When Ni4Zn3Ge [I4/mmm] is calculated with G0W0@r²SCAN, the lifetime of electrons at 2 eV by G0W0 is 7.5 fs, the inelastic mean free path of electrons at 2 eV by G0W0 is 6.8 nm, the inelastic mean free path of electrons at 5 eV by G0W0 is 2.48 nm, the lifetime of holes at 2 eV by G0W0 is 4.0 fs and the inelastic mean free path of holes at 2 eV by G0W0 is 0.5 nm. We ran r2SCAN meta-GGA on MgTi4N5 [Immm] and found that its shear modulus is 201 GPa and its Young's modulus is 483 GPa. When Cd3TeSe2 [P3m1] is calculated with HSE06 hybrid DFT, the theoretical least direct gap is 0.99 eV. When LiCaMgSiN3 [C2/m] is calculated with G0W0@r²SCAN, the theoretical excess of the least direct gap over the band gap by G0W0, before the exciton is 0.50 eV. When Y2TeSe2 [Immm] is calculated with ensemble Monte Carlo (on r²SCAN's valleys corrected by HSE06), the fall of the electrons' velocity between the field of its maximum and twice that field is 10 %, the maximum drift velocity of electrons is 0.70 10⁷ cm/s, the field at which electrons reach 90% of their maximum velocity is 59 kV/cm, the electron mobility along the field by Monte Carlo is 140 cm²/(V s), the mean energy of electrons at 100 kV/cm is 0.156 eV and the mean velocity of electrons over their first 50 nm at 100 kV/cm is 0.85 10⁷ cm/s. We ran HSE06+D3 on As2Se2S [C2/m] and found that its theoretical band gap is 1.11 eV. When As2Se2S (amorphous) is measured, the optical gap is 1.62 eV (298 K, glass; edge at 15% transmission, 0.178 cm thick (absorption about 8 cm-1), optical transmission). We ran r2SCAN meta-GGA on ScGeO [P4/nmm] and found that its bulk modulus is 93 GPa. We ran r2SCAN meta-GGA on the (001) surface of B19 WIr and found that its surface energy is 2.69 J/m2. When double perovskite Cs2NaHoCl6 is calculated with r²SCAN+rVV10, the formation energy is -2.54 eV/atom. When InVO4 [Cmcm] is calculated with r²SCAN+rVV10, the volume is 13.3 Å³/atom. In the lab, it shows a volume of 13.53 Å³/atom (diffraction). When β-Sr2SiO4 is calculated with Boltzmann equation in the hybrid HSE06, the share of the lattice thermal conductivity that is tunnelling between modes at 300 K by the Boltzmann equation in HSE06 is 26.29 %, the ratio of the best direction's lattice thermal conductivity to the worst's at 300 K by the Boltzmann equation in HSE06 is 1.47, the lattice thermal conductivity in its worst direction at 300 K by the Boltzmann equation in HSE06 is 1.39 W/(m K), the mean width of the phonons, as a share of their frequency, in HSE06 at 300 K is 3.6 % and the mean lattice thermal conductivity at 300 K by the Boltzmann equation in HSE06 is 1.66 W/(m K). We ran r²SCAN+U+rVV10 on TlMn2Cl6 [P-31m] and found that its share of the heat-carrying phonons' scattering that is by four-phonon collisions at 300 K by the Boltzmann equation in r2SCAN+U is 16.0 % and its free path beyond which half of the heat is carried at 300 K by the Boltzmann equation in r2SCAN+U is 6.4 nm. We ran r2SCAN meta-GGA on Nb5Si3 [I4/mcm] and found that its phonon-limited resistivity at 300 K along the best direction in r2SCAN, with any correction for spin-orbit coupling is 50.39 μΩ cm. When the (101) surface of Sr2MgGe2N2 [P21/m] is calculated with r2SCAN meta-GGA, the work function is 2.67 eV. When Sc2NiS [Cmcm] is calculated with r2SCAN meta-GGA, the volume is 17.2 Å³/atom. We ran r2SCAN meta-GGA on the (111) surface of SrCu3As2 [C2/m] and found that its work function is 4.00 eV. We ran Boltzmann equation in r²SCAN on SrZn2O3 [Immm] and found that its share of the lattice thermal conductivity that is tunnelling between modes at 300 K by the Boltzmann equation in r2SCAN is 9.79 %, its ratio of the best direction's lattice thermal conductivity to the worst's at 300 K by the Boltzmann equation in r2SCAN is 1.21, its lattice thermal conductivity in r2SCAN at 300 K in the worst direction is 4.09 W/(m K), its mean width of the phonons, as a share of their frequency, at 300 K by the Boltzmann equation in r2SCAN is 5.04 % and its mean lattice thermal conductivity at 300 K by the Boltzmann equation in r2SCAN is 4.52 W/(m K). We ran r2SCAN meta-GGA on Ba4TiNb9O18 [P4/mmm] and found that its bulk modulus is 194 GPa. When the (201) surface of Cs2Na2B10O17 [C2/c] is calculated with r2SCAN meta-GGA, the surface energy is 0.41 J/m2. We ran r²SCAN with independent particles and HSE06's gap, where absorption reaches 1 per μm on Mg2ZnS3 [Cc] and found that its photon energy at which absorption reaches 1 per μm is 4.13 eV. We ran r²SCAN, for the best-conducting or the mean polarisation on Ti3Ge [I-4] (remark: above a zero of ε1 at 0.11 eV that is too damped to count) and found that its energy of the lowest plasmon for the best-conducting or the mean polarisation is 17.89 eV. When In3GeO6 [Cmc21] is calculated with r2SCAN meta-GGA, the plasma energy in r2SCAN is 3.09 eV, the resistivity at 300 K of a square wire 8 nm wide in r2SCAN is 59.8 μΩ cm, the phonon-limited resistivity at 77 K by Ziman's formula is 2.84 μΩ cm, the Drude lifetime of the electrons at 300 K in r2SCAN is 16.3 fs, the rise of the phonon-limited resistivity with temperature at 300 K in r2SCAN is 0.440 % per K and the ratio of the highest to the lowest resistivity by direction in r2SCAN is 1.58. We ran strained cells' stresses (r²SCAN+rVV10) on PbLa2Te4 [C2/m] and found that its longitudinal modulus, as AMSET was given it is 50 GPa. We ran r²SCAN with independent particles and HSE06's gap on chalcopyrite LiInSe2 [I-42d] and found that its spread of the onset of absorption between polarisations is 0.06 eV, its electronic permittivity by independent particles is 5.47, its limiting solar efficiency of a film 500 nm thick is 7.5 % and its absorption coefficient at 589 nm is 0.00 per μm.